| formula | space group | method | remark | volume [Å³ per atom] | experimental value |
|---|---|---|---|---|---|
| La5TaNbO12 | C2, No. 5 | r²SCAN | - | 16 | - |
| WMoGe2Si2 | P4/mmm | PBEsol | - | 14 | - |
| Ta3Ir3RuAl | I4/mmm | PET-OMat-S (machine-learned potential) | - | 16 | - |
| AuCoS2 | R-3m, No. 166 | PBEsol | - | 16 | - |
| Co3PtNi2Cu2Al8 | I4mm, No. 107 | r²SCAN | - | 12 | - |
| Ti4Ru3 | R-3, No. 148 | PBEsol | - | 14 | - |
| Sr5Au2O8 | I4/mmm, No. 139 | SevenNet-l3i5+D3(BJ) (machine-learned potential) | - | 15 | Sr5Au2O8 (F222): volume = 14.97 Å³/atom (diffraction) |
| MgCdZnTe3 | C2, No. 5 | r²SCAN | - | 32 | - |
| Nb2Cu | I4/mcm, No. 140 | r²SCAN | - | 16 | - |
| HfTeSCl2 | Cm | rev-vdW-DF2 | - | 25 | - |
| Ta2CoAl3 | P63/mmc, No. 194 | EAM (force field) | doubtful: it relaxed to a cell whose proportions differ from the given one's by over 8% | 16 | - |
| La4Co2PdAuC2 | I4/mmm | HSE06 | - | 21 | - |
| ordered TaPtSi0.25Ge0.75 | Pm, No. 6 | SevenNet-0 (machine-learned potential) | doubtful: it relaxed to a cell whose proportions differ from the given one's by over 8% | 16 | - |
| CsPbSe3 | P-1, No. 2 | PET-OMAD-S (machine-learned potential) | - | 36 | - |
| CaO4 | P2/m | SevenNet-0 (machine-learned potential) | doubtful: it relaxed to a cell whose proportions differ from the given one's by over 8% | 15 | - |
| Pd2NiAu3Sn6 | C2/m, No. 12 | MACE-MPA-0 (machine-learned potential) | - | 22 | - |
| ordered Ta0.5Nb0.5WRu2Co4 | I4mm, No. 107 | r²SCAN | - | 13 | - |
| SrW2O6 | C2/m, No. 12 | PBEsol | - | 14 | - |
| Ca3YPd4 | P4/mmm | PBEsol | - | 21 | - |
| ordered Cd0.5Hg0.5Se | Cm, No. 8 | r²SCAN | - | 29 | - |
| Sr2CaO3 | P-3m1 | PBEsol | - | 16 | - |
| Pd2CuSn | Pmmm | MACE-MPA-0 (machine-learned potential) | - | 16 | - |
| K3H2Cl | P-3m1 | HSE06 | - | 26 | - |
| ordered Cd0.2Hg0.8S0.2Te0.8 | Imm2, No. 44 | Stillinger-Weber (force field) | - | 32 | - |